DFT results

Crystal	Symmetry	Case	experiment	Functional	Remark	Result
cubic In2Ni	Fm-3m, No. 225	at the lattice parameters of AuIn2	-	r²SCAN-L	-	density of states within about 0.2 eV of the Fermi level 0.590 states/eV per atom; mean Fermi velocity 7.716 10⁵ m/s; largest spin moment on one atom 0.003 μB
MgPtNiAl	F-43m	-	-	LAK	-	density of states within about 0.2 eV of the Fermi level 0.511 states/eV per atom; mean Fermi velocity 6.296 10⁵ m/s
cubic Ru3TiB	Pm-3m, No. 221	-	-	DFT (LDA)	-	density of states within about 0.2 eV of the Fermi level 0.577 states/eV per atom
tetragonal Ti2Hf2C3	I4/mmm, No. 139	at the lattice parameters of Hf2Mo2C3	-	DFT-r2SCAN	-	density of states within about 0.2 eV of the Fermi level 0.422 states/eV per atom
orthorhombic MoTi3Si2	Fmm2, No. 42	+1% uniaxial deformation along [010]	-	DFT-PBEsol	-	density of states within about 0.2 eV of the Fermi level 0.773 states/eV per atom; energy relative to the unstrained cell 1.374 meV/atom; uniaxial stress, positive in tension 2.845 GPa
orthorhombic InBaSi2Ge	Imm2, No. 44	at the lattice parameters of BaInGa2Ge	-	DFT-HSE06	-	density of states within about 0.2 eV of the Fermi level 0.370 states/eV per atom
cubic AlZnAgSc	F-43m, No. 216	+3% (001) biaxial strain, out-of-plane dimension fixed	-	DFT-HSE06	doubtful: the average over energy may be far from the value at the Fermi level itself, and can even change the other way	density of states within about 0.2 eV of the Fermi level 0.288 states/eV per atom
tetragonal LiVZr	P4/nmm, No. 129	at a pressure of 2.5 GPa	-	DFT-PBEsol	-	density of states within about 0.2 eV of the Fermi level 0.824 states/eV per atom
orthorhombic MoWNbSi6	Fmm2, No. 42	-	-	r²SCAN+SOC	-	density of states within about 0.2 eV of the Fermi level 0.273 states/eV per atom
L12 FeNi3	Pm-3m, No. 221	-1.2% isotropic strain within the (001) plane	unstrained FeNi3 (Pm-3m): ordered moment 2.97 μB (for Fe, neutron diffraction)	r²SCAN+SOC	-	density of states within about 0.2 eV of the Fermi level 0.578 states/eV per atom; largest spin moment on one atom 3.161 μB; largest orbital moment on one atom, in size 0.047 μB
trigonal Sn2S2SeTe	P3m1, No. 156	at the lattice parameters of Ti2S2SeTe	-	DFT-HSE06	-	density of states within about 0.2 eV of the Fermi level 0.278 states/eV per atom
cubic CdScLaLi	F-43m, No. 216	-	-	DFT-r2SCAN	-	density of states within about 0.2 eV of the Fermi level 1.267 states/eV per atom; mean Fermi velocity 2.384 10⁵ m/s
Hf2Si	I4/mcm	+2.4% biaxial strain in the (001) plane	-	DFT-r2SCAN	doubtful	density of states within about 0.2 eV of the Fermi level 0.301 states/eV per atom
Ta3W2Mo	P3m1	-	-	DFT-PBEsol	-	density of states within about 0.2 eV of the Fermi level 0.759 states/eV per atom; Drude plasma energy (mean over directions) 7.367 eV; Drude plasma energy (in the basal plane) 7.521 eV; Drude plasma energy (along c) 7.050 eV; resistivity times mean free path, ρλ (mean over directions) 7.125 10⁻¹⁶ Ω m²; resistivity times mean free path, ρλ (in the basal plane) 6.769 10⁻¹⁶ Ω m²
tetragonal Rh3Nb2W	P4/mmm, No. 123	-	-	DFT-r2SCAN	-	density of states within about 0.2 eV of the Fermi level 0.743 states/eV per atom
monoclinic TiP4	C2/m, No. 12	-	-	DFT (LDA)	-	density of states within about 0.2 eV of the Fermi level 0.442 states/eV per atom; Drude plasma energy (mean over directions) 3.799 eV; resistivity times mean free path, ρλ (mean over directions) 16.73 10⁻¹⁶ Ω m²
rhombohedral ZnCuIrLa	R3m, No. 160	-	-	DFT (LDA)	-	density of states within about 0.2 eV of the Fermi level 0.519 states/eV per atom; mean Fermi velocity 4.177 10⁵ m/s
YZrLi2	Fm-3m	-	-	r²SCAN+D3(BJ)-ATM	-	density of states within about 0.2 eV of the Fermi level 1.242 states/eV per atom; mean Fermi velocity 2.457 10⁵ m/s
Mg2ZrN2	P-3m1	-	-	DFT (LDA)	-	density of states within about 0.2 eV of the Fermi level 0.243 states/eV per atom
rhombohedral CdNa3F6	R3, No. 146	-	-	DFT-HSE06	doubtful: the average over energy may be far from the value at the Fermi level itself, and can even change the other way	density of states within about 0.2 eV of the Fermi level 0.938 states/eV per atom
cubic AlNiIrNb	F-43m, No. 216	-	-	MN15-L	-	density of states within about 0.2 eV of the Fermi level 1.088 states/eV per atom; mean Fermi velocity 2.087 10⁵ m/s
hexagonal Zn3LiPt2Zr3	P-62m, No. 189	-	-	DFT-r2SCAN	-	density of states within about 0.2 eV of the Fermi level 0.515 states/eV per atom
rhombohedral Mo3WZr2	R-3m, No. 166	-	-	vdW-DF2	-	density of states within about 0.2 eV of the Fermi level 0.586 states/eV per atom
tetragonal Zn3HfAl2	P4/mmm, No. 123	-	-	DFT-r2SCAN	-	density of states within about 0.2 eV of the Fermi level 0.370 states/eV per atom; Drude plasma energy (mean over directions) 6.389 eV; Drude plasma energy (in the basal plane) 7.595 eV; Drude plasma energy (along c) 2.659 eV; resistivity times mean free path, ρλ (mean over directions) 11.86 10⁻¹⁶ Ω m²; resistivity times mean free path, ρλ (in the basal plane) 8.645 10⁻¹⁶ Ω m²
hexagonal Pt2Si3	P6_3/mmc, No. 194	-	-	DFT-r2SCAN	-	density of states within about 0.2 eV of the Fermi level 0.252 states/eV per atom
NiAu2CuSn2	Immm	+2.25% uniaxial strain along [001]	-	DFT-HSE06	-	density of states within about 0.2 eV of the Fermi level 0.306 states/eV per atom; energy relative to the unstrained cell 3.078 meV/atom; uniaxial stress, positive in tension 2.576 GPa
tetragonal RuMoTaW	P4mm, No. 99	at the lattice parameters of TiTaMoRu	-	DFT (LDA)	-	density of states within about 0.2 eV of the Fermi level 0.693 states/eV per atom; mean Fermi velocity 3.581 10⁵ m/s
tetragonal MnTa3	P4/mmm, No. 123	-	-	OFR2	-	density of states within about 0.2 eV of the Fermi level 1.005 states/eV per atom; mean Fermi velocity 4.479 10⁵ m/s
rhombohedral CoNiO2	R-3m, No. 166	+3.6% (0001) biaxial strain, out-of-plane dimension fixed	-	optB88-vdW	-	density of states within about 0.2 eV of the Fermi level 0.459 states/eV per atom; mean Fermi velocity 2.124 10⁵ m/s; energy relative to the unstrained cell 27.53 meV/atom; mean in-plane stress, positive in tension 12.05 GPa
tetragonal Co2LaGe2	I4/mmm, No. 139	-	-	mBEEF	-	density of states within about 0.2 eV of the Fermi level 0.535 states/eV per atom
Cd2STe	R-3m	at 2 GPa	-	LDA (VWN)	-	density of states within about 0.2 eV of the Fermi level 0.269 states/eV per atom; mean Fermi velocity 5.221 10⁵ m/s
tetragonal Co2RuScC	P4/mmm, No. 123	+2% (001) biaxial strain, out-of-plane dimension fixed	-	optB88-vdW	-	density of states within about 0.2 eV of the Fermi level 0.450 states/eV per atom; spin polarisation near the Fermi level -50.83 %; largest spin moment on one atom 0.560 μB; energy relative to the unstrained cell 14.34 meV/atom; mean in-plane stress, positive in tension 9.251 GPa